First-principles data

Q: What does PBEsol give for Ga incorporated on the Ge sublattice (GaGe) in orthorhombic Rh3BaGe2 [Imma, #74] (substitution level 1/12)?
A: The ΔE_sub is 0.26 eV.

Task: estimate the PBEsol+D3 result for Ge incorporated on the Ga sublattice (GeGa) (site 4 of 5) in orthorhombic AlGa5P2As4 [Pmm2, #25] (substitution level 1/10) (remark: doubtful: it includes the strain energy of another functional's geometry).
Answer: ΔE_sub 1.43 eV

Task: estimate the r2SCAN result for Al3N2As [Cmc21].
Answer: ΔHf -1.14 eV atom⁻¹

Q: What does PET-OMat-S (machine-learned potential) give for orthorhombic Ta4TiZr3Ge4 [Amm2, #38]?
A: The ΔHf is -0.59 eV atom⁻¹.

Q: What does optB88-vdW give for Sn incorporated on the Al sublattice (SnAl) in trigonal AlRuZr [P31m, #157] (substitution level 1/9) (remark: doubtful: it includes the strain energy of another functional's geometry)?
A: The ΔE_sub is 0.86 eV.

Q: What does r2SCAN give for YHfNi2Al4 [Amm2]?
A: The lattice constant a is 6.635 Å, the b-axis length is 4.060 Å and the lattice parameter c is 9.708 Å.

Measurements on undoped GaSe (R3m) find a band gap of 2.0 eV.
Q: What does HISS give for Rh substituting for Ga (site 1 of 2) in γ-GaSe [R3m] (1 in 14)?
A: The computed largest gap near EF is 0.996 eV, the computed gap between the highest occupied and lowest unoccupied levels is 0.996 eV, the net spin magnetic moment per cell is 2 Bohr magnetons and the largest local magnetic moment (spin contribution) is 1.272 Bohr magnetons.

Q: What does SG4 give for Se substituting for P (next to 4 In) in In4AlP4Sb [I-4m2] (1 in 12)?
A: The computed gap between the highest occupied and lowest unoccupied levels is 0.000 eV.

Q: What does optB88-vdW give for Al incorporated on the Zr sublattice (AlZr) in monoclinic ordered Zr0.5Ti0.5Se2 [P2/m, #10] (substitution level 1/4) (remark: doubtful: it includes the strain energy of another functional's geometry)?
A: The ΔE_sub is 2.43 eV.

Task: estimate the optB88-vdW result for SrPt2GaGe [P4/nmm].
Answer: density of states N(E) averaged over approximately EF ± 0.4 eV 0.541 states/eV per atom

Q: What does TASK give for a neutral Rb interstitial (Rb_i) in glaserite-type Ru2NaRb3O8 (28-atom supercell)?
A: The net spin magnetic moment per cell is 7 Bohr magnetons and the largest local magnetic moment (spin contribution) is 1.116 Bohr magnetons.

Q: What does PET-OMat-S (machine-learned potential) give for a neutral As-site vacancy (VAs) in orthorhombic Al4PAsSb2 [Amm2, #38] (48-atom supercell, elemental reference states)?
A: The formation energy is 3.43 eV.

Task: estimate the r²SCAN+D3(BJ) result for TaAsO5 [P4/n].
Answer: volume per atom 12.2 Å³/atom

Task: estimate the SCAN result for Mg7CdSi4 [P-43m].
Answer: volume per atom 21.0 Å³/atom

Task: estimate the PBEsol+DMFT result for ZrRhCuSi2 [I-4m2].
Answer: long-time d-shell moment in the paramagnet (maximum over sites) 0.051 Bohr magnetons and largest instantaneous d-shell moment m_inst 1.129 Bohr magnetons

Task: estimate the PBEsol+U result for the (110) surface plane of orthorhombic Cu3InO2 [Cmce, #64] (11.4 Å thin film) (remark: doubtful: it includes the strain energy of another functional's geometry).
Answer: E_surf 0.56 J/m2

Q: What does vdW-DF2 give for the (100) surface plane of tetragonal V7Ge [I4/mmm, #139] (6.3 Å thin film) (remark: doubtful: it includes the strain energy of another functional's geometry)?
A: The E_surf is 1.90 J/m2.

Q: What does PBEsol give for rhombohedral NiCo2Ru [R3m, #160]?
A: The density of states N(E) averaged over approximately EF ± 0.2 eV is 1.330 states/eV per atom, the mean magnitude of the group velocity on the Fermi surface is 2.852 10⁵ m/s, the near-EF spin polarization is -34.44 %, the Hill-averaged shear modulus GH is 119.2 GPa, the VRH Young's modulus is 309.0 GPa and the elastic stiffness coefficient c11 is 455.9 GPa.

Task: estimate the PBEsol+SOC result for orthorhombic SnIn [Pmmn, #59].
Answer: density of states N(E) averaged over approximately EF ± 0.4 eV 0.476 states/eV per atom

Task: estimate the r²SCAN+rVV10 result for Sn substituting for V in Sc3VO7 [C2221] (1 in 4).
Answer: computed largest gap near EF 1.930 eV and computed gap between the highest occupied and lowest unoccupied levels 0.000 eV

Q: What does rVV10 give for Mn incorporated on the Zn sublattice (MnZn) (site 3 of 4) in orthorhombic Zn2MgO3 [Amm2, #38] (substitution level 1/8)?
A: The computed gap between the highest occupied and lowest unoccupied levels is 0.000 eV.

Task: estimate the HSE06 result for cubic CoMn3 [Pm-3m, #221] (remark: doubtful).
Answer: density of states N(E) averaged over approximately EF ± 0.4 eV 0.726 states/eV per atom

Q: What does PBEsol give for Ti4NbN4 [I4/m]?
A: The elastic stiffness coefficient c33 is 469.3 GPa, the elastic stiffness coefficient c44 is 132.8 GPa, the Hill-averaged Poisson ratio is 0.257, the longitudinal sound speed in the polycrystalline material is 8.845 km s⁻¹, the S-wave velocity of the polycrystalline material is 5.058 km s⁻¹ and the θD from elastic constants is 765.1 K.

Task: estimate the vdW-DF-cx result for Lu2MoWN6 [R3] (remark: doubtful).
Answer: direction-averaged hole mass mh (harmonic mean) 0.922 m₀